monoclinic tantalum molybdenum carbide (Ta₄Mo₂C₅) [No. 5]; PET-MAD-S 1.6 (machine-learned potential); bulk modulus: 203 GPa
tetragonal Sr₂MgAu intermetallic [No. 123]; PET-OMat-S (machine-learned potential); formation energy: -0.39 eV per atom
PuRh3 [Pm-3m], Sn substituting for Rh, 1 in 24; PBEsol; density of states within about 0.4 eV of the Fermi level: 2.112 states/eV per atom; spin polarisation near the Fermi level: 68.01 %; net spin moment of the cell: 26.13 μB; largest spin moment on one atom: 3.970 μB
cubic TiMnIrSn intermetallic [No. 216], (110) surface, 4.4 Å thick film; PBEsol (remark: doubtful); net magnetic moment: 0.57 μB per atom
monoclinic vanadium telluride (V₂Te₉) [No. 15], neutral fluorine at an interstitial site (Fᵢ), supercell of 44 atoms; r2SCAN+D3(BJ)-ATM (remark: doubtful: the cells may be in different spin or electronic states, so their differences needn't come from the stated change); net spin moment of the cell: 7 μB; largest spin moment on one atom: 1.560 μB
monoclinic barium thorium silver selenide (Ba₂ThAg₂Se₅) [No. 12], rubidium at the barium position (Rb_Ba), on 1 of 6 sublattice sites; MACE-MPA-0+D3(BJ) (machine-learned potential); substitution energy: 2.06 eV
tetragonal Rh₄PtAl₅ intermetallic [No. 123]; PET-OMat-S (machine-learned potential); elastic constant C44: 99.75 GPa; Poisson's ratio (Hill average): 0.354; longitudinal speed of sound in a polycrystal: 5.473 km/s; transverse speed of sound in a polycrystal: 2.600 km/s; elastic Debye temperature: 363.3 K
Cu3Au-type InPt₃; LAK; density of states within about 0.4 eV of the Fermi level: 0.691 states/eV per atom
InAl3GaSb5 [Cm]; r2SCAN; volume: 30.4 Å³ per atom
MnGa3 [P42/mnm], (100) surface, 15.4 Å film; PBEsol; density of states within about 0.2 eV of the Fermi level: 0.471 states/eV per atom; spin polarisation near the Fermi level: 26.25 %; largest spin moment on one atom: 2.570 μB
Y2TeS [R3m], (11-20) surface, 9.9 Å film; r2SCAN; mean distance to the nearest neighbour: 2.767 Å; distance between the film's outermost nuclei: 8.653 Å; shortest distance between two atoms: 2.629 Å
hexagonal LaGa₃ intermetallic [No. 194], silicon at the gallium position (Si_Ga), on 1 of 18 sublattice sites; HSE06; substitution energy: 0.26 eV
CaCo2BP [I4mm], (100) surface, 3.6 Å film; LDA (remark: doubtful: it includes the strain energy of another functional's geometry); surface energy: 2.27 J/m²
SrRuO3 [Imma]; SevenNet-l3i5 (machine-learned potential); volume: 12.6 Å³ per atom [experiment: SrRuO3 (Pnma): volume 12.08 Å³/atom (diffraction)]
orthorhombic Ge₃La₂Pd₂Si [No. 38]; PET-OMat-S (machine-learned potential); bulk modulus: 89 GPa
rhombohedral Tl₃AsSe₃ (thallium arsenic selenide) [No. 160], neutral arsenic-on-selenium antisite (As_Se), supercell of 28 atoms; r2SCAN; mean outward shift of the defect site's first shell of neighbours: -0.012 Å; largest shift of a host atom: 0.102 Å
MnRhPtAl [F-43m], (110) surface, 8.6 Å film; HLE17; net magnetic moment: 1.18 μB per atom
Ba2HgAsBi [Cmc21], (100) surface, 9.6 Å film; HISS; electron affinity: 2.88 eV
hexagonal titanium gold arsenide (Ti₆AuAs₂) [No. 189]; SOGGA (remark: doubtful: it includes the strain energy of another functional's geometry); formation energy: -0.68 eV per atom
indium aluminum selenide (InAlSe₃), neutral vacancy on the selenium sublattice (V_Se) (next to 3 Al) in a sheet, supercell of 45 atoms; HSE06; height between the outermost atoms: 6.469 Å; mean outward shift of the defect site's first shell of neighbours: -0.144 Å; largest shift of a host atom: 0.165 Å
RuIn2 [P4/mmm], Ag substituting for In, 1 in 16; HSE06; density of states within about 0.4 eV of the Fermi level: 0.355 states/eV per atom
Hf2Zr2P3O [Cmmm]; PBEsol; theoretical band gap: 0.00 eV
hexagonal SrZn₂ intermetallic [No. 191], indium at the zinc position (In_Zn), on 1 of 24 sublattice sites; WC (remark: doubtful: it includes the strain energy of another functional's geometry); substitution energy: -0.45 eV
monoclinic MgNiO₇P₂ [No. 5], neutral vacancy on the oxygen sublattice (V_O) (site 3 of 4), relative to the pure elements, supercell of 33 atoms; PBEsol; formation energy: 4.13 eV